Computed values

L10 NiPt
functional: r2SCAN
density of states within about 0.4 eV of the Fermi level: 1.027 states/eV per atom
spin polarisation near the Fermi level: -60.19 %
largest spin moment on one atom: 0.963 μB
expt.: Ni0.5Pt0.5 (alloy, Fm-3m): ordered moment = 0.28 μB (for Ni, magnetic diffuse neutron scattering)

SrCa3Mg (space group Pm-3m)
functional: r2SCAN+rVV10
density of states within about 0.4 eV of the Fermi level: 0.997 states/eV per atom

BaAg2Al2 (space group I4/mmm)
functional: PBEsol
density of states within about 0.2 eV of the Fermi level: 0.609 states/eV per atom

cobalt diselenide (space group Fd-3m)
functional: HSE06
remark: doubtful: it includes the strain energy of another functional's geometry
energy of formation: -0.23 eV/atom
expt.: CoSe2 (Pa-3): formation enthalpy = -105.5 kJ/mol (298.15 K, selected mean of calorimetric and electrochemical cell values)

Fe4Ni5 (space group I4/mmm), (100) facet, 3.8 Å film
functional: HISS
density of states within about 0.2 eV of the Fermi level: 0.182 states/eV per atom
spin polarisation near the Fermi level: 12.86 %
largest spin moment on one atom: 3.259 μB

La8P3NS3 (space group R-3m), Se replacing P, 1 in 6
functional: HSE06
remark: doubtful: it includes the strain energy of another functional's geometry
substitution energy: -0.81 eV

CsTl2NbTe4 (space group I-42m), (100) facet, 12.3 Å film
functional: PBEsol
calculated band gap: 1.11 eV

BaCoP2O7 (space group P-1)
functional: r2SCAN
largest spin moment on one atom: 2.623 μB

tellurium(IV) iodide (space group P-1), neutral Li interstitial, 30-atom cell
functional: HSE06+D3(BJ)
calculated widest gap near the Fermi level: 1.677 eV
calculated gap between filled and empty levels: 0.000 eV

CaLa2Ni4Ga2 (space group C2/m)
functional: BEEF-vdW
density of states within about 0.2 eV of the Fermi level: 0.659 states/eV per atom

YbAgIn2 (space group Cmcm)
functional: HSE06
energy of formation: -0.39 eV/atom

YZrGe (space group I4/mmm), (001) surface, 7.9 Å film
functional: HSE06
calculated band gap: 0.00 eV

Ru2NiAl2 (space group I4mm), (110) surface, 6.2 Å film
functional: r2SCAN
density of states within about 0.2 eV of the Fermi level: 1.001 states/eV per atom

Cs2TcBr6 (space group Fm-3m)
functional: PBEsol
volume: 32.0 Å³/atom

Au2AgAl (space group P4/mmm), (110) facet, 6.6 Å film
functional: SOGGA
remark: doubtful: it includes the strain energy of another functional's geometry
surface energy: 1.17 J/m2

Ti5Ru4Rh (space group P4/mmm), (101) facet, 12.0 Å film
functional: r2SCAN
density of states within about 0.2 eV of the Fermi level: 0.656 states/eV per atom